tetragonal potassium manganese chromium telluride (KMnCrTe2) (I-4m2, tetragonal); r²SCAN+rVV10; maximum magnetic moment on an individual atom 4.13 Bohr magnetons; J_s 0.00 T; energy advantage of parallel spin alignment over the best alternative arrangement -459 meV per magnetic atom
monoclinic rubidium manganese fluoride (RbMnF4) (P21/c, monoclinic); r²SCAN+U (remark: the magnetic order is undecided); maximum magnetic moment on an individual atom 3.27 Bohr magnetons; J_s 0.51 T; energy advantage of parallel spin alignment over the best alternative arrangement 0.0 meV per magnetic atom [expt.: ordered moment 2.97 μB (for Mn, 1.5 K, neutron powder diffraction)]
LaCo5 (Cmmm); DFT-r2SCAN; maximum magnetic moment on an individual atom 1.87 Bohr magnetons; magnitude of the spin polarization at the Fermi level 60 %; energy advantage of parallel spin alignment over the best alternative arrangement 139 meV per magnetic atom [expt.: LaCo5 (P6/mmm): ordered moment 1.76 μB (for Co, 293 K, time-of-flight neutron powder diffraction)]
rhombohedral copper nickel sulfide (Cu6NiS7) (R3, rhombohedral); DFT-r2SCAN; maximum magnetic moment on an individual atom 0.86 Bohr magnetons; J_s 0.04 T; magnitude of the spin polarization at the Fermi level 12 %; energy advantage of parallel spin alignment over the best alternative arrangement 7 meV per magnetic atom
tetragonal cadmium iron indium chloride (CdFeIn2Cl4) (I-4, tetragonal); r²SCAN+rVV10; maximum magnetic moment on an individual atom 3.34 Bohr magnetons; J_s 0.12 T; energy advantage of parallel spin alignment over the best alternative arrangement 0.0 meV per magnetic atom
monoclinic calcium vanadium oxide (CaV2O5) (C2/c, monoclinic); DFT-r2SCAN; maximum magnetic moment on an individual atom 1.30 Bohr magnetons; J_s 0.24 T; magnitude of the spin polarization at the Fermi level 100 %; energy advantage of parallel spin alignment over the best alternative arrangement 15 meV per magnetic atom
Na4Mn2O5 (Fddd); DFT-r2SCAN; maximum magnetic moment on an individual atom 3.11 Bohr magnetons; J_s 0.00 T; energy advantage of parallel spin alignment over the best alternative arrangement -149 meV per magnetic atom
Cu2MnSnTe4 (I-42m); DFT-r2SCAN; maximum magnetic moment on an individual atom 4.35 Bohr magnetons; J_s 0.00 T